platinum (Pt)
functional: PBE
elastic stiffness c44: 78.97 GPa
Poisson's ratio (Hill): 0.381
longitudinal wave velocity of the polycrystalline aggregate: 4.082 km/s
isotropic aggregate V$_{S}$: 1.788 km/s
θ$_{D}$^el: 240.2 K
expt.: C44 73.4 GPa (single crystal, 300 K, inelastic X-ray scattering), Poisson's ratio 0.39 (fcc, 293 K), longitudinal speed of sound 3.96 km/s (polycrystal, 293 K), transverse speed of sound 1.67 km/s (polycrystal, 293 K), Debye temperature 240 K (calorimetric, low-temperature limit)

hexagonal WSi2 (P6222)
functional: r2SCAN
formation enthalpy: -0.23 eV/atom
expt.: WSi2 (MoSi2-type, C11b, I4/mmm): formation enthalpy -92 kJ/mol (298 K)

monoclinic Zr$_{5}$C$_{2}$N$_{3}$ (C2/m), -0.75% uniaxial strain along [100]
functional: r2SCAN+rVV10
calculated E$_{gap}$: 0.00 eV

orthorhombic ZrHf$_{3}$Si$_{8}$ (Amm2)
functional: PBEsol
N(E) within ~0.4 eV of E$_{F}$: 0.246 states/eV per atom

monoclinic CrTiCN (Cm)
functional: LAK
V/N: 9.7 Å^3/atom

tetragonal HfWO$_{5}$ (I4mm)
functional: PW91
calculated E$_{g}$^dir: 1.580 eV

Sn4CuAu3 (P-3m1), +2% biaxial strain in the (0001) plane, other dimensions held
functional: PBE+D3
remark: doubtful: it includes the strain energy of another functional's geometry
E$_{strain}$: 25.41 meV atom⁻¹

Hf2CN (R-3m)
functional: revTPSS
calculated E$_{gap}$: 0.00 eV

W2Ta2S5Se3 (P3m1)
functional: PBE+D3(BJ)
N(E) within ~0.4 eV of E$_{F}$: 0.347 states/eV per atom

orthorhombic Hf$_{2}$ZrTiO$_{8}$ (Pmm2), at 15 GPa
functional: HSE06
calculated E$_{g}$^dir: 3.945 eV

monoclinic gallium selenide (GaSe) (C2/m)
functional: r2SCAN+D3(BJ)
remark: without LO-TO splitting
maximum zone-center phonon frequency (no LO-TO splitting): 308 cm⁻¹
expt.: GaSe (ε, P-6m2): highest zone-centre phonon 308 cm⁻¹ (298 K, A1' mode, Raman)

orthorhombic PZT 50/50 (Pb$_{2}$ZrTiO$_{6}$) (Amm2), -1% uniaxial strain along [100]
functional: SevenNet-l3i5 (machine-learned potential)
remark: doubtful: it relaxed to a cell whose proportions differ from the given one's by over 8%
E$_{strain}$: 0.422 meV atom⁻¹
uniaxial tensile stress (negative in compression): -0.891 GPa